r2SCAN+U run on AgNiCo₃O₈ (C2/m) finished: volumetric swelling on lithium uptake = -2.7 %, average Li insertion potential vs. Li metal = 4.06 V, average binding energy of interstitial Li = 4.06 eV per atom, number of Li atoms inserted per formula unit = 1, energy of the Li-filled structure relative to competing phases = 91 meV/atom
r²SCAN run on Cs₂TlSrBr₅ (Cmc2₁) finished: mean atomic volume = 42 A^3/atom
DD-r2SCANH run on Li₄BeN₂ (R3̄m) finished: Eg^dir − Eg (DD-r2SCANH) = 0.54 eV
r2SCAN+U run on LiNi₂CrO₄ (P1̄) finished: E_form = -1.8 eV per atom
r²SCAN run on Ti3MoB6 (Amm2) finished: K0 = 269 GPa
r²SCAN run on Cs₂MnI₄ (P2₁/m) finished: density = 3.99 g cm⁻³, energy relative to the most stable decomposition products = -9 meV/atom, energy of cohesion = 2.79 eV per atom
HSE06 run on Ca(BH₄)₂ (P4̄n2) finished: magnetization M = 0.0 μB per atom
HSE06 run on Cs₂GeBr₆ (Fm3̄m) finished: E_form = -1.2 eV per atom
r²SCAN run on HfIr₂Sn₂Sb (R3m) finished: magnetization M = 0.0 μB per atom
RPBE run on cubic ScF₃, compare: structure finished: V0 (RPBE) = 17.31 A^3/atom, ΔEf (RPBE) = -3.879 eV per atom; vs lab value: volume 16.15 Å³/atom (300 K, diffraction), formation enthalpy -1648 kJ/mol, or -4.27 eV/atom (298 K)
r²SCAN run on GdV₂Fe₄Ga₆ (Immm) finished: maximum local magnetic moment = 7.15 μ_B, saturation magnetic polarisation Js = 0.15 T, absolute spin polarisation at the Fermi level = 2 %
GGA-PBE run on Cs₃AsO₄ (I4̄2m) finished: E_form = -1.6 eV per atom; vs lab value: Cs3AsO4 (phase not stated): formation enthalpy -1668.5 kJ/mol (298.15 K)
r2SCAN+rVV10 run on NaAuTe (P6₃/mmc) finished: E_form = -0.6 eV per atom
r2SCAN+rVV10 run on Ra3PdSe5 (P21/m) finished: magnetization M = 0.0 μB per atom
r2SCAN+rVV10 run on Tl₆AsCl₃ (R3̄c) finished: calculated band gap = 0.3 eV
r²SCAN run on cubic FeS₂, spin-unpolarized finished: E_form = -0.5 eV per atom; vs lab value: FeS2 (Pa-3): formation enthalpy -177.9 kJ/mol (298 K)